Formula; System; Theory; Calculated Eg^dir [eV]; observed
laffittite (AgHgAsS3); -1.5% biaxial strain in the (001) plane; HSE06@PBE; 2.269; unstrained AgHgAsS3 (Cc): optical gap 1.9 eV (at an unstated temperature)